- MnCu3 in Pm-3m: revTPSS (remark: not the ground state) cell volume per atom 12 Å³/atom
- Ti2W5 in Fmmm, under biaxial strain of -2.25% in the (001) plane: DFT (PBEsol) cell volume per atom 15 Å³/atom
- SmNiRuGe2 in I-4m2: MACE-MPA-0 (machine-learned potential) cell volume per atom 17 Å³/atom
- Ni2SiO4 in Fd-3m, P = 20 GPa: DFT (PBEsol) cell volume per atom 9 Å³/atom; vs lab value: Ni2SiO4 (Fd-3m) at ambient pressure: volume = 9.30 Å³/atom (293 K, diffraction)
- Ag4TeS5 in I4/m, at 7.5 GPa: CHGNet 0.3.0 (machine-learned potential) cell volume per atom 18 Å³/atom
- Cu4Ag2Al9 in C2/m: N12 cell volume per atom 15 Å³/atom
- cubic CaSiO3 perovskite, P = 3 GPa: DFT (PBEsol) cell volume per atom 9 Å³/atom; vs lab value: CaSiO3 (P-1) at ambient pressure: volume = 13.26 Å³/atom (diffraction)
- C2MgN2Se2 in P21/c, P = 4.5 GPa: PET-OMAD-S+D3(BJ) (machine-learned potential) cell volume per atom 15 Å³/atom
- UBiTe in P4/nmm: DFT (r2SCAN) cell volume per atom 31 Å³/atom
- HAlSO5 in C2/c: DFT (PBEsol) cell volume per atom 10 Å³/atom
- Sr2Pd3AgBi4 in P-4m2: SevenNet-0 (machine-learned potential) cell volume per atom 27 Å³/atom
- Tl2RhF6 in Fm-3m, -1% [110] uniaxial strain: DFT (PBEsol) cell volume per atom 17 Å³/atom
- Xe in P63/mmc, P = 3 GPa: r2SCAN+D3(BJ)-ATM+SOC cell volume per atom 44 Å³/atom
- Pb2CdSnTe4 in P4/mmm, P4mm ordering, 57% unlike pairs: DFT (r2SCAN) cell volume per atom 33 Å³/atom
- orthorhombic Cu2ZnGeS4, -1.6% [010] uniaxial strain: DFT (r2SCAN) cell volume per atom 18 Å³/atom
- Zr2Co2Sn in P4/mbm: DFT (r2SCAN) cell volume per atom 17 Å³/atom
- UAu2Sn in R-3m, +0.75% [1-100] uniaxial strain: DFT (PBEsol) cell volume per atom 21 Å³/atom; vs lab value: unstrained UAu2Sn (Fm-3m): volume = 21.10 Å³/atom (diffraction)
- V2Si2O7 in Fd-3m: rSCAN cell volume per atom 9 Å³/atom
- LiAgCrO4 in I-4: SG4 cell volume per atom 14 Å³/atom
- TiIrGe in P-6m2: OFR2 cell volume per atom 15 Å³/atom
- NbMo3Se7Te in P3m1, under biaxial strain of -2% in the (0001) plane: GFN1-xTB (tight binding) cell volume per atom 19 Å³/atom
- Hf3Ti3CoSeS in P-6, under biaxial strain of +1.6% in the (0001) plane: DFT (PBEsol) cell volume per atom 16 Å³/atom
- RhTi4Al5 in P4/mmm: PET-MAD-S 1.6 (machine-learned potential) cell volume per atom 16 Å³/atom
- Ta2W6NbCr in Amm2: DFT (r2SCAN) cell volume per atom 16 Å³/atom